Calculated properties

Task: estimate the PBEsol on HSE06 bands + spin-orbit coupling result for RbKPdH2 (rubidium potassium palladium hydride) [I4mm, tetragonal].
Answer: one-third of the trace of the electron mobility tensor at 300 K 47.41 cm2/V·s, electron mobility in the ab plane at 300 K 59.73 cm2/V·s and c-axis electron mobility μn (300 K) 22.77 cm2/V·s

Task: estimate the PBEsol on HSE06 bands + spin-orbit coupling result for InAl2P3 [I-4m2] (-1% biaxial strain in the (001) plane).
Answer: one-third of the trace of the electron mobility tensor at 300 K 416.0 cm2/V·s, average electron mobility in the strained plane at 300 K 353.1 cm2/V·s, electron mobility μe normal to the strain plane at 300 K 541.6 cm2/V·s, directionally averaged hole mobility at 300 K 189.0 cm2/V·s, mean mobility of holes parallel to the strained plane at 300 K 194.8 cm2/V·s and hole mobility μ⊥ at 300 K (perpendicular to the strain plane) 177.4 cm2/V·s

Task: estimate the PBEsol on HSE06 bands + spin-orbit coupling result for AgAlS2 [P3m1] (-2.4% biaxial strain in the (11-20) plane).
Answer: one-third of the trace of the electron mobility tensor at 300 K 52.72 cm2/V·s, average electron mobility in the strained plane at 300 K 35.66 cm2/V·s and electron mobility μe normal to the strain plane at 300 K 86.83 cm2/V·s

Q: What does PBEsol on HSE06 bands + spin-orbit coupling give for tetragonal GeS2 [I-42d, tetragonal]?
A: The one-third of the trace of the electron mobility tensor at 300 K is 22.89 cm2/V·s, the electron mobility in the ab plane at 300 K is 19.56 cm2/V·s, the c-axis electron mobility μn (300 K) is 29.54 cm2/V·s, the directionally averaged hole mobility at 300 K is 34.00 cm2/V·s, the 300 K ab-plane hole mobility μh is 29.27 cm2/V·s and the out-of-plane (c-axis) hole mobility at 300 K is 43.45 cm2/V·s.

Q: What does PBEsol on HSE06 bands + spin-orbit coupling give for ordered Mg0.75Zn0.25O [R-3m, rhombohedral] (-1% uniaxial strain parallel to [0001])?
A: The one-third of the trace of the electron mobility tensor at 300 K is 196.2 cm2/V·s, the electron mobility along the stress direction at 300 K is 201.3 cm2/V·s and the μn (⊥ stress, avg., 300 K) is 193.6 cm2/V·s.

Task: estimate the PBEsol on HSE06 bands + spin-orbit coupling result for ordered Sc0.5Ga0.5N [P3m1, trigonal] (-1.5% uniaxial strain parallel to [1-100]).
Answer: one-third of the trace of the electron mobility tensor at 300 K 836.7 cm2/V·s, electron mobility along the stress direction at 300 K 1009 cm2/V·s, μn (⊥ stress, avg., 300 K) 750.3 cm2/V·s, directionally averaged hole mobility at 300 K 13.56 cm2/V·s, μh along the stress axis at 300 K 25.68 cm2/V·s and average hole mobility perpendicular to the stress at 300 K 7.505 cm2/V·s

Task: estimate the PBEsol on HSE06 bands + spin-orbit coupling result for Na3AuO (sodium gold oxide) [Pm-3m, cubic].
Answer: one-third of the trace of the electron mobility tensor at 300 K 141.0 cm2/V·s, average electron mobility in the strained plane at 300 K 141.0 cm2/V·s, electron mobility μe normal to the strain plane at 300 K 141.0 cm2/V·s, directionally averaged hole mobility at 300 K 23.03 cm2/V·s, mean mobility of holes parallel to the strained plane at 300 K 23.03 cm2/V·s and hole mobility μ⊥ at 300 K (perpendicular to the strain plane) 23.03 cm2/V·s

Task: estimate the PBEsol on HSE06 bands + spin-orbit coupling result for Ga3PAs2 [P3m1, trigonal] (+1.5% uniaxial strain parallel to [0001]).
Answer: one-third of the trace of the electron mobility tensor at 300 K 5524 cm2/V·s, electron mobility along the stress direction at 300 K 5711 cm2/V·s, μn (⊥ stress, avg., 300 K) 5430 cm2/V·s, directionally averaged hole mobility at 300 K 636.9 cm2/V·s, μh along the stress axis at 300 K 183.9 cm2/V·s and average hole mobility perpendicular to the stress at 300 K 863.4 cm2/V·s

Task: estimate the PBEsol on HSE06 bands + spin-orbit coupling result for NbRhSi [F-43m].
Answer: one-third of the trace of the electron mobility tensor at 300 K 1084 cm2/V·s and directionally averaged hole mobility at 300 K 358.1 cm2/V·s

Task: estimate the PBEsol on HSE06 bands + spin-orbit coupling result for AlSiP [R3m, rhombohedral].
Answer: one-third of the trace of the electron mobility tensor at 300 K 283.5 cm2/V·s, electron mobility in the ab plane at 300 K 353.1 cm2/V·s, c-axis electron mobility μn (300 K) 144.3 cm2/V·s, directionally averaged hole mobility at 300 K 195.9 cm2/V·s, 300 K ab-plane hole mobility μh 254.7 cm2/V·s and out-of-plane (c-axis) hole mobility at 300 K 78.38 cm2/V·s

Task: estimate the PBEsol on HSE06 bands + spin-orbit coupling result for MgZnO2 [P-4m2] (at 5 GPa).
Answer: one-third of the trace of the electron mobility tensor at 300 K 196.4 cm2/V·s, electron mobility in the ab plane at 300 K 198.1 cm2/V·s and c-axis electron mobility μn (300 K) 193.1 cm2/V·s

Q: What does PBEsol on HSE06 bands + spin-orbit coupling give for InGa3N4 [Pmm2] (at 8 GPa)?
A: The one-third of the trace of the electron mobility tensor at 300 K is 1718 cm2/V·s.

Task: estimate the PBEsol on HSE06 bands + spin-orbit coupling result for SiTe [Cmc21, orthorhombic].
Answer: one-third of the trace of the electron mobility tensor at 300 K 349.5 cm2/V·s, average electron mobility in the strained plane at 300 K 355.2 cm2/V·s, electron mobility μe normal to the strain plane at 300 K 338.0 cm2/V·s, directionally averaged hole mobility at 300 K 26.70 cm2/V·s, mean mobility of holes parallel to the strained plane at 300 K 28.82 cm2/V·s and hole mobility μ⊥ at 300 K (perpendicular to the strain plane) 22.45 cm2/V·s

Q: What does PBEsol on HSE06 bands + spin-orbit coupling give for wurtzite AlAs [P63mc] (-1.2% uniaxial strain along [0001])?
A: The one-third of the trace of the electron mobility tensor at 300 K is 270.4 cm2/V·s, the electron mobility along the stress direction at 300 K is 109.9 cm2/V·s, the μn (⊥ stress, avg., 300 K) is 350.7 cm2/V·s and the directionally averaged hole mobility at 300 K is 172.9 cm2/V·s.
Experimentally, unstrained AlAs (cubic, F-43m) has an electron mobility of 180 cm²/(V s) (300 K). Experimentally, unstrained AlAs (zincblende, F-43m) has a hole mobility of 105 cm²/(V s).

Task: estimate the PBEsol on HSE06 bands + spin-orbit coupling result for GaS (gallium sulfide) [R-3m, rhombohedral] (-3% uniaxial strain parallel to [11-20]) (remark: doubtful).
Answer: one-third of the trace of the electron mobility tensor at 300 K 88.61 cm2/V·s, electron mobility along the stress direction at 300 K 54.87 cm2/V·s, μn (⊥ stress, avg., 300 K) 105.5 cm2/V·s, directionally averaged hole mobility at 300 K 59.65 cm2/V·s, μh along the stress axis at 300 K 13.02 cm2/V·s and average hole mobility perpendicular to the stress at 300 K 82.96 cm2/V·s
In the lab, unstrained GaS (P63/mmc) shows an electron mobility of 12 cm²/(V s) (Hall mobility) and a hole mobility of 80 cm²/(V s) (295 K).

Task: estimate the PBEsol on HSE06 bands + spin-orbit coupling result for Sc2S3 [P-3m1].
Answer: one-third of the trace of the electron mobility tensor at 300 K 50.61 cm2/V·s, electron mobility in the ab plane at 300 K 51.62 cm2/V·s, c-axis electron mobility μn (300 K) 48.59 cm2/V·s, directionally averaged hole mobility at 300 K 26.66 cm2/V·s, 300 K ab-plane hole mobility μh 17.31 cm2/V·s and out-of-plane (c-axis) hole mobility at 300 K 45.38 cm2/V·s

Task: estimate the PBEsol on HSE06 bands + spin-orbit coupling result for ordered In0.5Ga0.5S [Cm, monoclinic].
Answer: one-third of the trace of the electron mobility tensor at 300 K 166.2 cm2/V·s

Q: What does PBEsol on HSE06 bands + spin-orbit coupling give for GeSi2 [P-3m1, trigonal] (under 1 GPa) (remark: doubtful)?
A: The one-third of the trace of the electron mobility tensor at 300 K is 1336 cm2/V·s, the electron mobility in the ab plane at 300 K is 1358 cm2/V·s, the c-axis electron mobility μn (300 K) is 1293 cm2/V·s, the directionally averaged hole mobility at 300 K is 1301 cm2/V·s, the 300 K ab-plane hole mobility μh is 1448 cm2/V·s and the out-of-plane (c-axis) hole mobility at 300 K is 1007 cm2/V·s.

Task: estimate the PBEsol on HSE06 bands + spin-orbit coupling result for SiP [P-3m1].
Answer: one-third of the trace of the electron mobility tensor at 300 K 195.5 cm2/V·s, electron mobility in the ab plane at 300 K 175.7 cm2/V·s, c-axis electron mobility μn (300 K) 234.9 cm2/V·s, average electron mobility in the strained plane at 300 K 175.7 cm2/V·s, electron mobility μe normal to the strain plane at 300 K 234.9 cm2/V·s and directionally averaged hole mobility at 300 K 253.9 cm2/V·s

Q: What does PBEsol on HSE06 bands + spin-orbit coupling give for wurtzite Si0.5Ge0.5 (under 1.5 GPa)?
A: The one-third of the trace of the electron mobility tensor at 300 K is 455.6 cm2/V·s, the electron mobility in the ab plane at 300 K is 609.6 cm2/V·s and the c-axis electron mobility μn (300 K) is 147.7 cm2/V·s.

Task: estimate the PBEsol on HSE06 bands + spin-orbit coupling result for ScAuGe [F-43m].
Answer: one-third of the trace of the electron mobility tensor at 300 K 197.2 cm2/V·s and directionally averaged hole mobility at 300 K 758.2 cm2/V·s

Task: estimate the PBEsol on HSE06 bands + spin-orbit coupling result for Ti2Pt2GeSi [R3m] (-1.5% uniaxial strain along [0001]).
Answer: one-third of the trace of the electron mobility tensor at 300 K 103.4 cm2/V·s, electron mobility along the stress direction at 300 K 102.1 cm2/V·s, μn (⊥ stress, avg., 300 K) 104.1 cm2/V·s, directionally averaged hole mobility at 300 K 106.8 cm2/V·s, μh along the stress axis at 300 K 185.6 cm2/V·s and average hole mobility perpendicular to the stress at 300 K 67.45 cm2/V·s

Q: What does PBEsol on HSE06 bands + spin-orbit coupling give for ScAgSSe [Cm, monoclinic] (-3% equibiaxial strain in (010)) (remark: doubtful)?
A: The one-third of the trace of the electron mobility tensor at 300 K is 55.41 cm2/V·s, the average electron mobility in the strained plane at 300 K is 48.68 cm2/V·s, the electron mobility μe normal to the strain plane at 300 K is 68.86 cm2/V·s, the directionally averaged hole mobility at 300 K is 128.5 cm2/V·s, the mean mobility of holes parallel to the strained plane at 300 K is 94.00 cm2/V·s and the hole mobility μ⊥ at 300 K (perpendicular to the strain plane) is 197.5 cm2/V·s.

Q: What does PBEsol on HSE06 bands + spin-orbit coupling give for Ba3As2 [P-3m1]?
A: The one-third of the trace of the electron mobility tensor at 300 K is 72.02 cm2/V·s, the electron mobility in the ab plane at 300 K is 73.59 cm2/V·s, the c-axis electron mobility μn (300 K) is 68.89 cm2/V·s, the directionally averaged hole mobility at 300 K is 48.83 cm2/V·s, the 300 K ab-plane hole mobility μh is 25.39 cm2/V·s and the out-of-plane (c-axis) hole mobility at 300 K is 95.69 cm2/V·s.

Task: estimate the PBEsol on HSE06 bands + spin-orbit coupling result for Y2ScInN4 (yttrium scandium indium nitride) [P4mm, tetragonal] (-2% equibiaxial strain in (001)) (remark: doubtful).
Answer: one-third of the trace of the electron mobility tensor at 300 K 230.4 cm2/V·s, average electron mobility in the strained plane at 300 K 345.2 cm2/V·s, electron mobility μe normal to the strain plane at 300 K 0.631 cm2/V·s, directionally averaged hole mobility at 300 K 98.69 cm2/V·s, mean mobility of holes parallel to the strained plane at 300 K 145.6 cm2/V·s and hole mobility μ⊥ at 300 K (perpendicular to the strain plane) 4.930 cm2/V·s

Q: What does PBEsol on HSE06 bands + spin-orbit coupling give for BeZnS2 [I-42d]?
A: The one-third of the trace of the electron mobility tensor at 300 K is 187.3 cm2/V·s, the electron mobility in the ab plane at 300 K is 222.8 cm2/V·s, the c-axis electron mobility μn (300 K) is 116.2 cm2/V·s, the directionally averaged hole mobility at 300 K is 52.10 cm2/V·s, the 300 K ab-plane hole mobility μh is 51.50 cm2/V·s and the out-of-plane (c-axis) hole mobility at 300 K is 53.29 cm2/V·s.

Task: estimate the PBEsol on HSE06 bands + spin-orbit coupling result for BSe [R-3m, rhombohedral] (-2% equibiaxial strain in (0001)).
Answer: one-third of the trace of the electron mobility tensor at 300 K 612.1 cm2/V·s, average electron mobility in the strained plane at 300 K 664.1 cm2/V·s, electron mobility μe normal to the strain plane at 300 K 508.0 cm2/V·s and mean mobility of holes parallel to the strained plane at 300 K 127.3 cm2/V·s

Q: What does PBEsol on HSE06 bands + spin-orbit coupling give for AlB3N4 [P-43m] (-1% uniaxial strain along [110])?
A: The one-third of the trace of the electron mobility tensor at 300 K is 829.5 cm2/V·s, the electron mobility along the stress direction at 300 K is 693.8 cm2/V·s, the μn (⊥ stress, avg., 300 K) is 897.4 cm2/V·s, the directionally averaged hole mobility at 300 K is 215.3 cm2/V·s, the μh along the stress axis at 300 K is 392.4 cm2/V·s and the average hole mobility perpendicular to the stress at 300 K is 126.8 cm2/V·s.

Q: What does PBEsol on HSE06 bands + spin-orbit coupling give for WZ InP (-2.4% equibiaxial strain in (11-20))?
A: The one-third of the trace of the electron mobility tensor at 300 K is 3146 cm2/V·s, the average electron mobility in the strained plane at 300 K is 3127 cm2/V·s, the electron mobility μe normal to the strain plane at 300 K is 3185 cm2/V·s, the directionally averaged hole mobility at 300 K is 252.2 cm2/V·s, the mean mobility of holes parallel to the strained plane at 300 K is 311.2 cm2/V·s and the hole mobility μ⊥ at 300 K (perpendicular to the strain plane) is 134.1 cm2/V·s.
As measured, unstrained InP (F-43m) has a hole mobility of 150 cm²/(V s) (295 K). As measured, unstrained InP (phase not stated) has an electron mobility of 4600 cm²/(V s) (300 K, drift mobility, purest material available).

Q: What does PBEsol on HSE06 bands + spin-orbit coupling give for Rb2Mg2AsSb [P4mm, tetragonal]?
A: The one-third of the trace of the electron mobility tensor at 300 K is 343.1 cm2/V·s, the electron mobility in the ab plane at 300 K is 363.3 cm2/V·s, the c-axis electron mobility μn (300 K) is 302.7 cm2/V·s, the directionally averaged hole mobility at 300 K is 39.22 cm2/V·s, the 300 K ab-plane hole mobility μh is 55.22 cm2/V·s and the out-of-plane (c-axis) hole mobility at 300 K is 7.215 cm2/V·s.

Q: What does PBEsol on HSE06 bands + spin-orbit coupling give for ordered Sn0.5Ge0.5O2 [Cmmm, orthorhombic] (-1.5% equibiaxial strain in (001))?
A: The one-third of the trace of the electron mobility tensor at 300 K is 386.9 cm2/V·s, the average electron mobility in the strained plane at 300 K is 343.8 cm2/V·s and the electron mobility μe normal to the strain plane at 300 K is 473.2 cm2/V·s.

Q: What does PBEsol on HSE06 bands + spin-orbit coupling give for ScAl3N4 [Pm] (+2% biaxial strain in the (100) plane)?
A: The one-third of the trace of the electron mobility tensor at 300 K is 378.0 cm2/V·s, the average electron mobility in the strained plane at 300 K is 469.3 cm2/V·s, the electron mobility μe normal to the strain plane at 300 K is 195.4 cm2/V·s, the directionally averaged hole mobility at 300 K is 23.88 cm2/V·s, the mean mobility of holes parallel to the strained plane at 300 K is 10.92 cm2/V·s and the hole mobility μ⊥ at 300 K (perpendicular to the strain plane) is 49.80 cm2/V·s.